At the DFT-r2SCAN level, PPtY (space group P-6m2) shows a volume of 19.0 Å³ per atom.
According to DFT-PBE, HgF2 (space group Pnma) has a volume of 14.8 Å³ per atom. Experiment gives HgF2 (Fm-3m) a volume of 14.17 Å³/atom (diffraction).
At the rev-vdW-DF2 level, α-antimony telluride shows a volume of 32.8 Å³ per atom. Experimentally, Sb2Te3 (R-3m) has a volume of 31.24 Å³/atom (diffraction).
At the DFT-HSE06 level, CsK3F4 (space group I4132) shows a volume of 21.6 Å³ per atom.
According to r2SCAN+rVV10, ordered InBr0.25Cl0.75 (space group R3) has a volume of 29.5 Å³ per atom.
At the DFT-PBE level, trirutile iron tellurate shows a volume of 11.1 Å³ per atom. When it is measured, the volume is 10.69 Å³/atom (diffraction).
At the DFT-r2SCAN level, potassium disilicate (space group I213) shows a volume of 16.2 Å³ per atom. In experiments on K2Si2O5 (Cc), the volume is 15.15 Å³/atom (150 K, diffraction).
At the DFT-PBE level, Na2Pd(SeO4)2 (space group P-1) shows a volume of 16.0 Å³ per atom. Experiment gives Na2Pd(SeO4)2 (P-1) a volume of 14.77 Å³/atom (193 K, diffraction).
At the DFT-r2SCAN level, Lu2O5Se2Ti2 (space group P3m1) shows a volume of 15.9 Å³ per atom.
At the DFT-r2SCAN level, Na2CoO2 (space group Pnma) shows a volume of 13.6 Å³ per atom.
According to DFT-r2SCAN, HfO6ReSr2 (space group Pmc21) has a volume of 13.1 Å³ per atom.
According to DFT-PBE, ordered Hf0.5Ti2.5Sb (space group P-4m2) has a volume of 18.5 Å³ per atom.
According to DFT-HSE06, PbFCl-type yttrium fluorosulfide has a volume of 16.1 Å³ per atom. Measurements on YSF (P63/mmc) find a volume of 19.88 Å³/atom (diffraction).
According to DFT-r2SCAN, YFe7Al5 (space group Imm2) has a volume of 14.1 Å³ per atom.
According to r2SCAN+U+rVV10, CoH6MoO6 (space group P21) has a volume of 8.4 Å³ per atom.
According to DFT-PBE, Al2C3N6 (space group C2/m) has a volume of 11.0 Å³ per atom.
At the DFT-r2SCAN level, ZrMoP4 (space group Cm) shows a volume of 16.4 Å³ per atom.
At the DFT-HSE06 level, Li2NaSb (space group Fm-3m) shows a volume of 19.6 Å³ per atom.
At the r2SCAN+U+rVV10 level, sodium manganate (space group Cmcm) shows a volume of 13.2 Å³ per atom.
According to DFT-r2SCAN, Co3Fe2Y (space group P6/mmm) has a volume of 14.1 Å³ per atom.
At the DFT-HSE06 level, Cs3F6Y (space group I4/mmm) shows a volume of 26.5 Å³ per atom. Experimentally, Cs3F6Y (I4/mmm) has a volume of 23.21 Å³/atom (diffraction).
At the r2SCAN+rVV10 level, FLuO2Pb (space group Pnma) shows a volume of 16.1 Å³ per atom.
At the DFT-PBE level, ClI2Rb (space group Pnma) shows a volume of 42.7 Å³ per atom.
According to r2SCAN+U, Cs2KCoF6 (space group Fm-3m) (no spin) has a volume of 17.5 Å³ per atom.
At the DFT-PBEsol level, Ti2VH7 (space group Cmcm) shows a volume of 6.1 Å³ per atom.
According to DFT-HSE06, CrO(OH) (space group Pmn21) has a volume of 7.8 Å³ per atom. In the lab, it shows a volume of 7.82 Å³/atom (diffraction).
According to DFT-r2SCAN, HSSi (space group R-3) has a volume of 20.2 Å³ per atom.
According to DFT-PBE, BaCaGa4O8 (space group Imm2) has a volume of 14.4 Å³ per atom. In the lab, BaCaGa4O8 (Imm2) shows a volume of 14.01 Å³/atom (293 K, diffraction).
At the r2SCAN+D4 level, Br2CSc2 (space group P-3m1) shows a volume of 20.1 Å³ per atom.
According to DFT-r2SCAN, Cu2Na4S3 (space group Cm) has a volume of 23.1 Å³ per atom.
According to DFT-r2SCAN, LiNb3Ir3Ga3 (space group I-4m2) has a volume of 16.6 Å³ per atom.
At the HSEsol level, ordered KBr0.5Cl0.5 (space group Cm) shows a volume of 32.9 Å³ per atom.